Simulation summary

Within r²SCAN+rVV10, the magnesium cadmium oxide MgCd₂O₃ (P3̄m1) is found to have an average volume per atom of 11.8 Å³/atom.
the yttrium copper phosphide YCuP (P6̄m2) was studied in RPA@r²SCAN (remark: doubtful: it includes the strain energy of another functional's geometry), where its formation enthalpy equals -1.10 eV atom⁻¹.
the potassium barium sulfide K₂BaS₂ (I4/mmm) was studied in PBEsol+D3(BJ), where its CBM effective mass equals 0.53 m0.
Within PET-OMat-S (machine-learned potential), intermetallic YTiRh₂ (P4/mmm) is found to have a formation enthalpy of -0.77 eV atom⁻¹.
Within HSE06 hybrid DFT, CuTlTe2 (I-42d) (-1% biaxial strain in the (001) plane) is found to have an average volume per atom of 31.2 Å³/atom.
NbOClBr₂ (C2) was studied in rVV10, where its K0 equals 21 GPa.
Within GGA-PBEsol, LiCuAl2Se4 (I-4) is found to have a static εr of 8.6.
Ac2O2Se (P-3m1) was studied in r2SCAN meta-GGA, where its mean high-frequency relative permittivity equals 4.735, its directionally averaged long-wavelength refractive index equals 2.176 and its optical anisotropy Δn (ne − no) equals 0.026.
the lead cadmium sulfide PbCd₂S₃ (Imm2) was studied in rev-vdW-DF2, where its average volume per atom equals 29.0 Å³/atom.
ordered Al₀.₇₅Ga₀.₂₅SF (P3m1) was studied in HSE06+D3, where its maximum zone-centre vibrational frequency of the computational cell equals 835.4 cm-1 and its energy of mixing ΔE_mix (reference states: GaSF and AlSF, both in space group P3m1) equals 0.334 meV per atom.
Within r2SCAN meta-GGA, alpha-SrSiO3 (C2/c) is found to have a theoretical direct gap Eg,dir of 5.382 eV.
Cd4PbS3Te2 (R3m) was studied in GGA-PBEsol, where its average volume per atom equals 30.3 Å³/atom.
Within TM, ilmenite zinc metastannate (+1.2% uniaxial deformation along [0001]) is found to have a theoretical band gap Eg of 1.73 eV. Experiment gives unstrained ZnSnO3 (R-3) a band gap of 3.7 eV (powder, optical absorption).
intermetallic CoRh₄Al₅ (P4/m) was studied in HSE06 hybrid DFT (remark: doubtful: it includes the strain energy of another functional's geometry), where its formation enthalpy equals -1.17 eV atom⁻¹.
ordered CaS₀.₅Te₀.₅ (P4/mmm) was studied in r2SCAN meta-GGA, where its lowest optical phonon frequency at Γ (imaginary shown as negative) equals 68.76 cm-1.
intermetallic LaTiCu₂Ga (I4̄m2) was studied in HISS (remark: doubtful: it relaxed to a cell whose proportions differ from the given one's by over 8%), where its average volume per atom equals 19.0 Å³/atom.